DFT results

| formula | symmetry | case | theory | remark | result | experimental value |
|---|---|---|---|---|---|---|
| BaTa₂As₂O₁₁ | R3̄m | (112̄0) plane strained biaxially by +1.2% | GGA-PBEsol | - | strain-induced change in total energy 1.959 meV/atom; half-trace of the in-plane stress tensor (compression negative) 1.663 GPa | - |
| shirokshinite (KNaMg₂Si₄O₁₀F₂) | - | uniaxial ε_[100] = -4.5%, ε⊥ = 0 | r²SCAN | - | lowest zone-center optical phonon frequency (negative if imaginary) 87.91 1/cm; ε∞ (isotropic average) 2.392; static refractive index n(0) averaged over directions 1.547 | - |
| CaCo2SiGe | I4mm | - | HSE06 | - | D(E) averaged from about 0.2 eV below to about 0.2 eV above EF 0.216 states/eV per atom; Hill-averaged shear modulus GH 84.92 GPa; VRH-averaged elastic modulus E 203.1 GPa; C11 254.4 GPa; C12 53.22 GPa; C13 62.17 GPa | - |
| Pb₂Ca₂IBr₇ | Cm | - | rev-vdW-DF2 | - | enthalpy of formation -1.72 eV/atom | - |
| Ta₃Ga₃B | Imm2 | - | GGA-PBEsol | doubtful: the cell and its end members may not have kept one structure | mixing enthalpy with respect to Immm Ta₃B₄ and Immm Ta₃Ga₄ 173.4 meV/atom | - |
| LaPtAl3 | I4mm | on the lattice of SrPtAl3 | vdW-DF3-opt1 | - | computed band gap Eg 0.00 eV | - |
| InZn₂ | R3̄m | - | r2SCAN+SOC | - | enthalpy of formation 0.16 eV/atom | - |
| Y3AuZn2 | P4/mmm | - | MACE-MPA-0 (machine-learned potential) | without LO-TO splitting | maximum zone-center phonon frequency (no LO-TO splitting) 132 1/cm | - |
| RbCs₂P | Fm3̄m | - | MACE-MPA-0+D3(BJ) (machine-learned potential) | - | enthalpy of formation -0.12 eV/atom | - |
| zinc-blende SiGe | F4̄3m | uniaxial ε_[001] = +3.6%, ε⊥ = 0 | LDA | without LO-TO splitting | maximum zone-center phonon frequency (no LO-TO splitting) 398 1/cm | Si0.5Ge0.5 (diamond-type random alloy, Fd-3m): highest zone-centre phonon 490 cm⁻¹ (film, 300 K, Raman scattering) |
| RbKSe | P4/nmm | - | AM05 | - | CBM effective mass 0.28 m₀ | - |
| CaZnAuAl | Cmc2₁ | - | r2SCAN+SOC | - | computed band gap Eg 0.00 eV | - |
| Ta₅Re | P4/mmm | - | HSE06 | - | D(E) averaged from about 0.2 eV below to about 0.2 eV above EF 0.662 states/eV per atom; Hill-averaged shear modulus GH 103.6 GPa; VRH-averaged elastic modulus E 270.7 GPa; C11 379.9 GPa; C12 154.7 GPa; C13 176.9 GPa | - |
| RbAlTe₂ | I4/mcm | - | B3PW91 | - | computed min. direct gap 3.157 eV | - |
| Sc₂MoGa₃ | R3̄m | - | optB86b-vdW | - | D(E) averaged from about 0.4 eV below to about 0.4 eV above EF 0.701 states/eV per atom | - |
| Pt3Au2 | R-3m | - | r²SCAN | without LO-TO splitting | maximum zone-center phonon frequency (no LO-TO splitting) 166 1/cm | - |
| YSeF | P6̄m2 | - | r²SCAN | - | lowest zone-center optical phonon frequency (negative if imaginary) 139.8 1/cm; κl,avg (300 K) 8.271 W/(m K); in-plane (⊥ c) lattice thermal conductivity at room temperature 8.065 W/(m K); c-axis lattice thermal conductivity at room temperature 8.683 W/(m K); lattice thermal conductivity (κxx + κyy + κzz)/3 at room temperature with one isotope per element 8.519 W/(m K) | - |
| monoclinic Sc₂O₃ | - | - | G0W0+BSE | - | binding energy E_bind of the lowest momentum-direct exciton 0.670 eV; lowest optically allowed excitonic transition energy 5.268 eV; BSE refractive index at 589 nm 2.169 | Sc2O3 (Ia-3): refractive index 1.88 (at 550 nm) |
| Ge2Sn3 | R3m | +4.5% biaxial strain in the (0001) plane, other dimensions held | GGA-PBEsol | - | strain-induced change in total energy 40.73 meV/atom; half-trace of the in-plane stress tensor (compression negative) 4.361 GPa | - |
| Ga₄AsBi₃ | R3m | - | HSE06 | - | D(E) averaged from about 0.2 eV below to about 0.2 eV above EF 0.044 states/eV per atom | - |
| Ga₂TeS | R3m | at a pressure of 2 GPa | r2SCAN+D3(BJ) | - | average volume per atom 24.4 Å³/atom | - |
| Y₂Zr₂ZnCd₃ | I4mm | - | r²SCAN | - | enthalpy of formation -0.24 eV/atom | - |
| YLaRu₂Sn₂ | P4mm | - | HSE06 | - | D(E) averaged from about 0.2 eV below to about 0.2 eV above EF 0.514 states/eV per atom | - |
| Y₃ZrO | Pm3̄m | - | GGA-PBEsol | - | bulk resistivity at room temperature 49.7 μΩ·cm | - |